Formula & Space group & Functional & Calculated electronic band gap [eV] & observed \\
\hline
Ca3WO6 & P21/c & r²SCAN+U & 3.7 & band gap = 3.6 eV (powder, diffuse reflectance) \\